| crystal | space group | system | theory | remark | result | measured |
|---|---|---|---|---|---|---|
| CaAuPb2 | P4/nmm | - | HSE | - | density of states within about 0.4 eV of the Fermi energy 0.402 states/eV per atom | - |
| Sc4Ag2ZnAl | R-3m | neutral silver vacancy (V_Ag), supercell size: 32 atoms, reference: pure elements | GGA-PBEsol | - | E_form 1.52 eV | - |
| Co4Pt(110) surface | I4/m | 12.0 Å thick | r²SCAN | - | magnetic moment per atom 1.61 μB per atom | - |
| Mg2Au | Pnma | neutral magnesium-on-gold antisite (Mg_Au), Au-rich environment, 24 atoms per supercell | r2SCAN+SOC | doubtful: it includes the strain energy of another functional's geometry | E_form 2.73 eV | - |
| In2GaPSb2 | I-4m2 | neutral gallium vacancy (V_Ga), 30 atoms/cell | GGA-PBEsol | - | calculated gap between the highest occupied and lowest unoccupied levels 0.000 eV | - |
| NbSn3S8 | - | 2D form | r²SCAN | doubtful: the k-points may have missed a band edge, or a crossing of bands | ionisation energy 5.82 eV | - |
| Ba2IrPt3Ge4 | P-4m2 | neutral native platinum interstitial (Pt_i), supercell size: 30 atoms, reference: pure elements | optB88-vdW | doubtful: it includes the strain energy of another functional's geometry | E_form 2.09 eV | - |
| RuAg2Zn5 | Fmmm | neutral Ru vacancy, 32-atom cell, from the pure elements | GGA-PBEsol | - | E_form 0.82 eV | - |
| Sn2PtSe6 | P-31m | - | r2SCAN+rVV10 | - | a-axis lattice constant 6.539 angstrom; unit-cell edge length c 6.122 angstrom | - |
| orthorhombic Cu2CdGeS4 | - | gold atom occupying a cadmium lattice site (Au_Cd), site fraction 1/4 | r²SCAN | - | a-axis lattice constant 7.663 angstrom; b-axis length 6.509 angstrom; unit-cell edge length c 6.298 angstrom; doped-site bond distance d_avg, averaged over the 4 nearest neighbours 2.498 angstrom; volumetric strain based on volume per atom -0.791 % | - |
| V5RuGe2 | P-4m2 | palladium atom occupying a ruthenium lattice site (Pd_Ru), site fraction 1/4 | r²SCAN | - | density of states within about 0.4 eV of the Fermi energy 0.622 states/eV per atom | - |
| Sc6AlGaO | F-43m | - | r²SCAN | - | formation energy per atom -1.02 eV/atom | - |
| NbCoGe | Pnma | - | r²SCAN | - | a-axis lattice constant 6.314 angstrom; b-axis length 3.730 angstrom; unit-cell edge length c 7.100 angstrom; theoretical density 8.917 g cm⁻³; mean NN distance 2.442 angstrom; minimum interatomic distance 2.335 angstrom | - |
| Sr4TaSbN2O6 | Amm2 | - | HSE | - | enthalpy of mixing ΔH_mix from the Cmcm end members Sr2TaNO3 and Sr2SbNO3 -28.25 meV atom⁻¹ | - |
| Ga2AlN2P(100) surface | Imm2 | 5.1 Å thick | HISS | - | calculated minimum direct band gap 2.810 eV | - |
| Pd3Te4 | R-3m | (10-11) surface, 10.5 Å film | v2-sregTM | - | electron work function 4.76 eV | - |
| Sr2PtSn6 | P-3m1 | - | r²SCAN | - | mean atomic volume 27.0 A^3/atom | - |
| Na4MgGe2Se6 | C2 | - | HSE | - | calculated largest gap near E_F 2.865 eV; calculated gap between the highest occupied and lowest unoccupied levels 2.865 eV | band gap = 2.53 eV (UV-vis-NIR diffuse reflectance) |
| In7P3As3Sb | Imm2 | S substituting for P (site 2 of 3), 1 in 6 | vdW-DF-C09 | doubtful: it includes the strain energy of another functional's geometry | energy of substitution -0.34 eV | - |
| BaCoRhGe2 | I-4m2 | - | GGA-PBEsol | - | density of states within about 0.2 eV of the Fermi energy 0.344 states/eV per atom; isotropic shear modulus μ (Hill approximation) 43.02 GPa; E_VRH 107.7 GPa; elastic stiffness constant C11 148.4 GPa; elastic stiffness constant C12 64.08 GPa; elastic stiffness constant C13 53.55 GPa | - |
| Ti6AsPO | Cm | - | HSE | doubtful: it includes the strain energy of another functional's geometry | enthalpy of mixing ΔH_mix from the C2/m end members Ti6As2O and Ti6P2O 1.019 meV atom⁻¹ | - |
| Mo3VS4Te4 | Pm | arsenic atom occupying a tellurium lattice site (As_Te) (site 3 of 4), site fraction 1/8 | PET-OMAD-S (machine-learned potential) | doubtful: it includes the strain energy of another functional's geometry | energy of substitution 0.07 eV | - |
| Co3Pt2Al | - | (110) film, about 8 Å thick ({110} on the underlying tetragonal axes), with Cu for the outermost Al | HSE | - | density of states within about 0.2 eV of the Fermi energy 0.308 states/eV per atom; near-E_F spin polarization -28.07 %; highest spin moment of any atom 2.524 μ_B | - |
| CaZr3N4 | P63/mmc | hafnium atom occupying a zirconium lattice site (Hf_Zr) (site 2 of 2), site fraction 1/18 | GGA-PBEsol | - | density of states within about 0.4 eV of the Fermi energy 0.249 states/eV per atom | - |